Na2TiGeO5 (P4/nmm): calculated and measured properties

Lattice constant c: expt.: 5.56 Å (diffraction); 5.161 Å (diffraction); 5.16 Å (single crystal, X-ray diffraction) | calculated: DFT (r2SCAN) 5.139 Å; hybrid DFT (HSE06) 5.171 Å
Density: expt.: 3.56 g/cm³ (single crystal, X-ray density, X-ray diffraction) | calculated: DFT (r2SCAN) 3.61 g/cm³; hybrid DFT (HSE06) 3.59 g/cm³; DFT (PBE) 3.46 g/cm³
Lattice constant a: expt.: 6.67 Å (diffraction); 6.658 Å (diffraction) | calculated: DFT (r2SCAN) 6.643 Å; hybrid DFT (HSE06) 6.641 Å